Hf12Zr3N2 (P-1)
functional: r²SCAN
mean atomic volume: 20 A^3/atom

MgBe2MnTe4 (I-42m, #121)
functional: r2SCAN+rVV10
mean atomic volume: 27 A^3/atom

CsRhSn2S6 (C2/m, #12)
functional: GGA-PBE
mean atomic volume: 30 A^3/atom

Ba3GeSi2O9 (Amm2, #38)
functional: r²SCAN
mean atomic volume: 17 A^3/atom

matlockite-type strontium fluoride chloride
functional: r2SCAN0
mean atomic volume: 20 A^3/atom
expt.: volume = 19.74 Å³/atom (diffraction)

AgCrTeO6 (P312)
functional: GGA-PBE
mean atomic volume: 13 A^3/atom

CsRh3PbTe2 (R-3m, #166)
functional: r²SCAN
mean atomic volume: 32 A^3/atom

PbSnMo2S6 (Pc, #7)
functional: r²SCAN
mean atomic volume: 22 A^3/atom

cobaltous hydroxide (P212121, #19)
functional: r²SCAN
mean atomic volume: 10 A^3/atom

La2InGa2 (Cmmm, #65)
functional: r²SCAN
mean atomic volume: 27 A^3/atom

LuPS (P21/m, #11)
functional: r²SCAN
mean atomic volume: 19 A^3/atom

Mg2Hf5O12 (P-1, #2)
functional: r²SCAN
mean atomic volume: 12 A^3/atom

PbFeBr4 (C2/m)
functional: r2SCAN+rVV10
mean atomic volume: 30 A^3/atom

KAgSe (P63/mmc, #194)
functional: r2SCAN+rVV10
mean atomic volume: 26 A^3/atom
expt.: KAgSe (P4/nmm): volume = 25.84 Å³/atom (diffraction)

Bi2Se3 (Pnma)
functional: HSE06+D3
mean atomic volume: 27 A^3/atom
expt.: volume = 28.11 Å³/atom (diffraction)

Pa8Ni6In (R-3, #148)
functional: r²SCAN
mean atomic volume: 20 A^3/atom

NbNi3Zn2Sb3 (Imm2)
functional: GGA-PBE
mean atomic volume: 18 A^3/atom

SrZn2P2 (P-3m1)
functional: HSEsol
mean atomic volume: 20 A^3/atom

VNiOs2 (Cmcm)
functional: r²SCAN
mean atomic volume: 13 A^3/atom

U3O6F (Immm, #71)
functional: r²SCAN
mean atomic volume: 12 A^3/atom

ZnMnS2 (P-4m2, #115)
functional: r²SCAN
mean atomic volume: 20 A^3/atom

double perovskite cesium silver indium bromide
functional: HSEsol
mean atomic volume: 33 A^3/atom

CsCa(CO3)F (P-62m, #189)
functional: r²SCAN
mean atomic volume: 16 A^3/atom
expt.: volume = 16.19 Å³/atom (293 K, diffraction)

Mg3Ag8Ga5 (Pm-3m)
functional: r²SCAN
mean atomic volume: 17 A^3/atom